DFT results

When Sc<sub>2</sub>Ge<sub>2</sub>Te<sub>5</sub> [P-3m1] is calculated with PBEsol0, the computed smallest direct gap is 1.702 eV.

We ran DFT (PBEsol) on Zr<sub>2</sub>VRu<sub>3</sub>Si<sub>3</sub> [Amm2] (ε<sub>biax</sub> = +2.4% in the (001) plane) and found that its computed band gap is 0.00 eV.

We ran PET-OMat-S (machine-learned potential) on A15 Mo<sub>3</sub>Si and found that its bulk modulus is 243 GPa.

We ran MS2 on Si<sub>3</sub>C<sub>2</sub>Ge [P3m1] (remark: doubtful: it includes the strain energy of another functional's geometry) and found that its formation energy is 0.21 eV per atom.

We ran DFT (r2SCAN) on TiSiN<sub>2</sub>O [Cc] (remark: doubtful) and found that its hole mass (harmonic mean over directions) is 2.491 m_e.

When L12 NiPt<sub>3</sub> (ε<sub>biax</sub> = -3.6% in the (110) plane) is calculated with MEAM (force field), the volume is 13.8 Å³ per atom.

When Li<sub>4</sub>Fe<sub>3</sub>CoO<sub>8</sub> [R-3m] (+0.5% [0001] uniaxial strain) is calculated with DFT (PBEsol), the lattice constant a is 5.764 Å, the lattice constant c is 14.47 Å, the density is 4.572 g/cm³, the mean distance to the nearest neighbour is 2.000 Å, the shortest distance from Co to its first shell of neighbours is 1.936 Å and the longest distance from Co to its first shell of neighbours is 1.936 Å.

When Nb<sub>2</sub>ZrMoO<sub>8</sub> [Pmm2] is calculated with revPBE, the density of states within about 0.4 eV of the Fermi level is 0.834 states/eV per atom.

We ran DFT (PBE) on Sr<sub>2</sub>ScBiO<sub>6</sub> [P4/mmm] and found that its volume is 14.8 Å³ per atom.

When Sc<sub>6</sub>GaAlN<sub>8</sub> [P3m1] is calculated with DFT (PBE), the mean electron effective mass is 0.54 electron masses.

We ran LAK on LiNiO<sub>2</sub> [C2/m] (under 10 GPa pressure) and found that its density of states within about 0.2 eV of the Fermi level is 0.526 states/eV per atom, its mean Fermi velocity is 1.835 10⁵ m/s, its spin polarisation near the Fermi level is 100 % and its largest spin moment on one atom is 0.965 μB.

We ran DFT (r2SCAN) on Y3Au3Sb4 [I-43d] (+1.2% biaxial strain in the (001) plane) and found that its volume is 24.6 Å³ per atom. In experiments on unstrained Y3Au3Sb4 (I-43d), the volume is 23.66 Å³/atom (diffraction).

We ran Tersoff (force field) on 4H-Ge [P63/mmc] (at 1.5 GPa) and found that its volume is 22.2 Å³ per atom. Experimentally, Ge (Fd-3m) at ambient pressure has a volume of 22.64 Å³/atom (298 K, diffraction).

We ran DFT (PBE) on CoFe [Amm2] (-1% [001] uniaxial strain) and found that its volume is 11.4 Å³ per atom. When unstrained CoFe (Pm-3m) is measured, the volume is 11.66 Å³/atom (diffraction).

We ran GFN1-xTB (tight binding) on wurtzite AlP (+2% [11-20] uniaxial strain) and found that its energy relative to the unstrained cell is 2.586 meV/atom and its uniaxial stress, positive in tension is 1.877 GPa.

We ran DFT (PBEsol) on hexagonal close-packed Mg (remark: without LO-TO splitting) and found that its highest zone-center phonon frequency is 253 cm⁻¹. Experiment gives it a highest zone-centre phonon of 7.23 THz (hcp, 290 K, Γ3+ mode, from force-constant fit to measured phonon data).

We ran DFT (PBEsol) on MnP-type PtGe [Pnma] and found that its density is 13.74 g/cm³, its mean distance to the nearest neighbour is 2.485 Å, its lattice constant a is 5.738 Å, its lattice constant b is 3.707 Å, its lattice constant c is 6.084 Å and its mean distance from the Pt site to its 10 nearest neighbours is 2.735 Å. As measured, PtGe (Pnma) has a = 5.719, b = 3.697, c = 6.084 Å (diffraction, on the paper's own axes).

When TaNO [C2/m] is calculated with DFT (PBEsol), the computed smallest direct gap is 2.401 eV. As measured, it has a smallest direct gap of 2.59 eV (powder, optical).

We ran PBE+D3(BJ) on Mg3ZnO4 [Pm-3m] (+2.4% shear strain between [001] and [110]) (remark: without LO-TO splitting) and found that its highest zone-center phonon frequency is 527 cm⁻¹.

We ran PET-OMat-S (machine-learned potential) on Zr2PbSi3 [C2/m] and found that its formation energy is -0.43 eV per atom.

We ran PBE+D3(BJ) on covellite CuS [P63/mmc] and found that its density of states within about 0.4 eV of the Fermi level is 0.304 states/eV per atom.

When W<sub>4</sub>S<sub>7</sub>Te [P3m1] (+3% [11-20] uniaxial strain) is calculated with PBE+D3(BJ), the energy relative to the unstrained cell is 10.55 meV/atom and the uniaxial stress, positive in tension is 6.080 GPa.

We ran DFT (PBE) on CdIn2SnO6 [P-6m2] (on the lattice of ZnIn2SnO6) and found that its mean distance to the nearest neighbour is 2.063 Å and its mean distance from the Cd site to its 5 nearest neighbours is 2.149 Å.

When LiFeAs [P4/nmm] (spins alternating (001) planes) is calculated with DFT (PBE), the density of states within about 0.4 eV of the Fermi level is 0.616 states/eV per atom, the largest spin moment on one atom is 0.437 μB and the energy relative to the ferromagnetic start is 1.03 meV per Fe atom.

We ran rev-vdW-DF2 on SnMoS2Te2 [P3m1] and found that its computed band gap is 0.00 eV.

We ran MACE-MPA-0 (machine-learned potential) on LiNi<sub>2</sub>InF<sub>8</sub> [I422] and found that its volume is 11.4 Å³ per atom.

When NaAgNb<sub>2</sub>O<sub>6</sub> [R3] (under 2 GPa pressure) is calculated with HSE06@PBE, the computed smallest direct gap is 3.967 eV.

We ran r²SCAN+rVV10 on MgNiO<sub>2</sub> [C2/m] (ε<sub>biax</sub> = +0.75% in the (001) plane) and found that its net magnetic moment is 0.50 μB per atom.

When wurtzite InAs [P63mc] is calculated with DFT (PBE), the mean distance to the nearest neighbour is 2.678 Å, the lattice constant a is 4.368 Å, the lattice constant c is 7.176 Å and the mean distance from the In site to its 4 nearest neighbours is 2.680 Å. As measured, it has a = 4.274 Å (wurtzite).

When stannite Cu<sub>2</sub>CdSnSe<sub>4</sub> (+3% strain along [110], no Poisson relaxation) is calculated with hybrid DFT (HSE06), the computed band gap is 0.53 eV. Measurements on unstrained Cu2CdSnSe4 (I-42m) find a band gap of 0.96 eV.

We ran Stillinger-Weber (force field) on CdZn2S3 [I-4m2] (+2% biaxial strain in the (001) plane) and found that its energy relative to the unstrained cell is 6.553 meV/atom and its mean in-plane stress, positive in tension is 2.428 GPa.

When In<sub>3</sub>GaTeSe<sub>3</sub> [Cm] (+2% strain along [001], no Poisson relaxation) is calculated with PBE+D3(BJ), the mean distance to the nearest neighbour is 2.635 Å, the shortest distance from Ga to its first shell of neighbours is 2.541 Å and the longest distance from Ga to its first shell of neighbours is 2.684 Å.